Calculated properties

NbMnPt2 (I4/mmm); r²SCAN (remark: not the ground state); volume per atom: 15.4 Å³/atom
Sn3Ge2 (R3m); HISS; volume per atom: 29.4 Å³/atom
BeCdO2 (I-42d); PET-MAD-S 1.6 (machine-learned potential); volume per atom: 10.4 Å³/atom
BeZn2Te3 (P3m1), at a pressure of 0.5 GPa; PET-MAD-S 1.6+D3(BJ) (machine-learned potential); volume per atom: 25.8 Å³/atom
Ga5N2AsSb2 (R3m); GGA-PBEsol; volume per atom: 20.0 Å³/atom
strontium orthogermanate (Sr2GeO4) (P21/m), at a pressure of 6 GPa; r2SCAN+D3(BJ)-ATM; volume per atom: 14.2 Å³/atom
Hf4Au4In3Ga (P-43m); MACE-MPA-0 (machine-learned potential); volume per atom: 22.3 Å³/atom
aluminum monoxide (AlO) (I4/mmm); DFT-LDA; volume per atom: 12.5 Å³/atom
wurtzite BeO (P63mc), at 6 GPa; Tersoff (force field); volume per atom: 7.2 Å³/atom [measured: BeO (P63mc) at ambient pressure: volume 6.90 Å³/atom (diffraction)]
Li3NbS3Te (R3m), +1% biaxial strain parallel to (0001); TM; volume per atom: 27.8 Å³/atom
Au2AsPSe8 (P1); rVV10; volume per atom: 29.0 Å³/atom
Sr3PbSe4 (P4/mmm), -0.5% biaxial strain parallel to (001); r²SCAN; volume per atom: 30.3 Å³/atom
BaAgZn2Ga (Imm2), at a pressure of 2 GPa; r²SCAN; volume per atom: 21.8 Å³/atom
r-BN (R3m), +2% uniaxial strain along [11-20]; rev-vdW-DF2; volume per atom: 9.0 Å³/atom [measured: unstrained BN (F-43m): volume 5.91 Å³/atom (diffraction)]
beta-InCl (Cmcm); HSE; volume per atom: 31.2 Å³/atom [measured: InCl (P213): volume 29.56 Å³/atom (diffraction)]
Li4Pd4Ge (I4/mmm); r2SCAN+rVV10; volume per atom: 13.5 Å³/atom
Ca3In2O6 (I4/mmm), at a pressure of 6 GPa; PET-OMAD-S (machine-learned potential); volume per atom: 13.7 Å³/atom
P2Se (P21/m); rVV10; volume per atom: 22.4 Å³/atom
Na4Br3I (Pm-3m); PET-OMAD-S (machine-learned potential); volume per atom: 28.0 Å³/atom
CaCuO2 (P4/mmm), +1.5% uniaxial strain along [110]; HSE; volume per atom: 11.8 Å³/atom
Ba3Ca3BiSb2H3 (R32); B1WC; volume per atom: 27.7 Å³/atom
Li2Sc2Se3Te (C2); GGA-PBEsol; volume per atom: 27.3 Å³/atom
MgSc2Zr (P4mm); LAK; volume per atom: 24.6 Å³/atom
Y3Au2In (P4/mmm), +2% biaxial strain parallel to (100); r²SCAN; volume per atom: 24.7 Å³/atom
YPtAg (Cmcm); GGA-PBEsol; volume per atom: 19.8 Å³/atom
IrSF (R3m); r2SCAN+D3(BJ); volume per atom: 15.8 Å³/atom
CdHg4S2Se3 (Imm2); HSE; volume per atom: 27.9 Å³/atom
half-Heusler TiIrAs, +1% biaxial strain parallel to (001); DFT-LDA; volume per atom: 16.7 Å³/atom
Ge3Si5 (P-43m); GGA-PBEsol; volume per atom: 20.9 Å³/atom
Ga4P3N (R3m); r²SCAN; volume per atom: 18.0 Å³/atom
Cu5Au (P2/m); r²SCAN; volume per atom: 12.5 Å³/atom
CaIn4Bi2 (C2/m); WC; volume per atom: 27.9 Å³/atom